{"compound": "orthorhombic AlCo3Ti2", "space_group": "Cmmm", "method": "PET-OMat-S (machine-learned potential)", "V/N [Å^3/atom]": 13}
{"compound": "monoclinic HgCu2SiSeS3", "space_group": "Cm", "method": "DFT-r2SCAN", "average distance between S and its 4 nearest neighbours [Å]": 2.335, "average distance between Se and its 4 nearest neighbours [Å]": 2.452}
{"compound": "Au3TaSe2Te2", "space_group": "Cmm2", "method": "TASK", "electron effective mass m* [m_e]": 0.27}
{"compound": "tetragonal NbSrNO2", "space_group": "I4cm", "method": "PBEsol+U", "computed band-gap energy [eV]": 1.1, "lab value": "NbSrNO2 (alloy, I4/mcm): band gap 1.9 eV (optical absorption edge)"}
{"compound": "Al2NP", "space_group": "R3m", "method": "N12", "V/N [Å^3/atom]": 14}
{"compound": "Zr2TeS", "space_group": "Pmc21", "method": "DFT-HSE06", "computed band-gap energy [eV]": 0.0}
{"compound": "Ta2WNb3", "space_group": "Amm2", "method": "rVV10", "density of states within about 0.2 eV of the Fermi energy [states/eV per atom]": 1.180}
{"compound": "orthorhombic CuSrBaAs2", "space_group": "Cmc2_1", "system": "+4.5% [001]/[010] shear strain", "method": "DFT-PBEsol", "density of states within about 0.2 eV of the Fermi energy [states/eV per atom]": 0.605, "total energy per atom referenced to zero strain [meV atom⁻¹]": 3.236, "shearing stress [GPa]": 0.870}
{"compound": "TiV4W", "space_group": "F-43m", "system": "+2% biaxial strain in the (001) plane", "method": "HSEsol", "V/N [Å^3/atom]": 14}
{"compound": "Y2Si", "space_group": "R-3m", "method": "rev-vdW-DF2", "density of states within about 0.2 eV of the Fermi energy [states/eV per atom]": 1.149, "mean Fermi speed [10⁵ m/s]": 2.380}
{"compound": "monoclinic Pb2CuAs3", "space_group": "Cc", "system": "+1.5% isotropic strain within the (010) plane", "method": "DFT-r2SCAN", "remark": "without LO-TO splitting", "highest phonon wavenumber at q = 0 (without LO–TO splitting) [cm^-1]": 224}
{"compound": "triclinic InTlCa2Br5Cl", "space_group": "P1", "method": "DFT-PBEsol", "ΔEf [eV/atom]": -1.7}